First-principles data

Task: estimate the PBE result for monoclinic Sc<sub>5</sub>AlN<sub>6</sub> (100) (No. 12) (19.9 Å film) (remark: doubtful: the gap is so narrow that the bands may be crossed or inverted).
Answer: calculated smallest direct gap 0.033 eV

Q: What does LDA give for BaSnF₄ (P4/nmm)?
A: The calculated smallest direct gap is 3.464 eV.

Q: What does PBE give for wurtzite gallium(III) nitride (10-10) (8.3 Å film)?
A: The calculated smallest direct gap is 1.797 eV.
Experimentally, bulk GaN (wurtzite, P63mc) has a band gap of 3.4 eV (optical).

Q: What does r2SCAN+rVV10 give for xenotime-type scandium orthophosphate (110) (7.0 Å film)?
A: The calculated smallest direct gap is 4.778 eV.

Q: What does HSE06 give for a sheet of 4H-SnS2 (P63mc) (2 layers)?
A: The calculated smallest direct gap is 2.595 eV.
As measured, bulk SnS2 (CdI2 type, P-3m1) has a smallest direct gap of 2.88 eV (single crystal, forbidden direct transitions, optical absorption).

Q: What does HSE06@PBE give for monoclinic GeSi<sub>2</sub> (001) (No. 15) (16.2 Å film, hydrogen-capped)?
A: The calculated smallest direct gap is 1.298 eV.

Q: What does HSE06 give for monoclinic In<sub>4</sub>AlAs<sub>5</sub> (010) (No. 8) (4.3 Å film)?
A: The calculated smallest direct gap is 2.320 eV.

Task: estimate the PBE result for rock-salt tin monotelluride (001) (16.0 Å film).
Answer: calculated smallest direct gap 0.318 eV
Experimentally, bulk SnTe (Fm-3m) has a band gap of 0.2 eV.